Computed values

According to LDA, MoSi2-type Pd2Hf has a calculated energy band gap of 0.00 eV.

At the r2SCAN+rVV10 level, Sc2GaC2 (I4/mmm) shows an atomic volume of 13.6 Å^3/atom.

According to PBEsol, BaCu2S2 (I4/mmm) (+1.5% biaxial strain in the (001) plane) (remark: without LO-TO splitting) has a highest-frequency Γ mode without LO–TO splitting of 295 cm⁻¹.

According to PBEsol, lithia (Li2O) (Fm-3m) (-3% biaxial strain in the (001) plane, other dimensions held) has a strain energy per atom of 10.99 meV atom⁻¹ and an average in-plane normal stress (+ tensile, − compressive) of -7.806 GPa.

According to rev-vdW-DF2, MoSi2-type Ni2Ta (+2% uniaxial strain along [110]) has a density of electronic states g(E) within roughly 0.2 eV on either side of the Fermi level of 0.448 states/eV per atom, a mean magnitude of the group velocity on the Fermi surface of 4.144 10⁵ m/s, a strain energy per atom of 5.313 meV atom⁻¹ and a uniaxial stress σ (positive in tension) of 6.484 GPa.

At the PBE level, ordered Ge0.5Si0.5C (R3m) (+2.4% biaxial strain in the (0001) plane) shows a calculated min. direct gap of 1.701 eV.

Measurements on Pt (Fm-3m) find a bulk modulus of 278.3 GPa (fcc). According to PBEsol, Pt (Fm-3m) has a bulk modulus B of 293 GPa.

At the PBEsol level, calcium chloride (CaCl2) (Fm-3m) shows a lowest q = 0 optical phonon frequency ν_opt (minus sign if imaginary) of 161.9 cm⁻¹.

At the PBE level, TiSiC2 (P3m1) (-1% uniaxial strain along [1-100]) shows an atomic volume of 11.9 Å^3/atom.

As measured, CaSi2 (P-3m1) has a volume of 22.25 Å³/atom (diffraction). At the r2SCAN level, CaSi2 (I4/mmm) shows an atomic volume of 24.0 Å^3/atom.

Experiment gives SiO2 (phase not stated) a band gap of 8.8 eV (approximate value). At the LDA level, silicon dioxide (SiO2) (Cc) shows a calculated energy band gap of 5.53 eV.

In the lab, BaFI (P4/nmm) shows a volume of 28.74 Å³/atom (diffraction). According to PBE, matlockite-type BaFI has an atomic volume of 30.2 Å^3/atom.